Calculated properties

Formula  Symmetry  Functional  Result  experimental value
orthorhombic CdCu$_2$S$_2$SiTe$_2$  Fmm2  HSE  calculated minimum direct energy gap 1.26 eV; calculated band gap in the presence of spin-orbit coupling 1.14 eV  -
tetragonal MgP$_2$Sn  I$\bar{4}$2d  HSE  calculated minimum direct energy gap 2.10 eV  -
orthorhombic AlHSe$_2$  Pca2$_1$  HSE  calculated minimum direct energy gap 3.54 eV  -
triclinic H$_{24}$Li$_2$N$_8$Te$_2$  P$\bar{1}$  HSE  calculated minimum direct energy gap 2.48 eV; calculated band gap in the presence of spin-orbit coupling 2.20 eV  -
TlInS2-III  P63/mmc  HSE  calculated minimum direct energy gap 1.98 eV; calculated band gap in the presence of spin-orbit coupling 0.83 eV  TlInS2 (C2/c): band gap 2.2 eV (indirect); TlInS2 (layered, C2/c): smallest direct gap 2.58 eV (10 K, absorption and reflection spectroscopy)
tetragonal AgBaFS  P4/nmm  HSE  calculated minimum direct energy gap 2.52 eV  -
trigonal LiNbO$_3$  -  HSE  calculated minimum direct energy gap 5.18 eV; crystal density 4.66 g cm⁻³; energy above the lowest-energy combination of other phases -27 meV/atom  smallest direct gap 3.9 eV (single crystal, 298 K, direct transition), density 4.628 g/cm³ (ilmenite, single crystal)
monoclinic AlAsGaP  Cc  HSE  calculated minimum direct energy gap 2.13 eV  -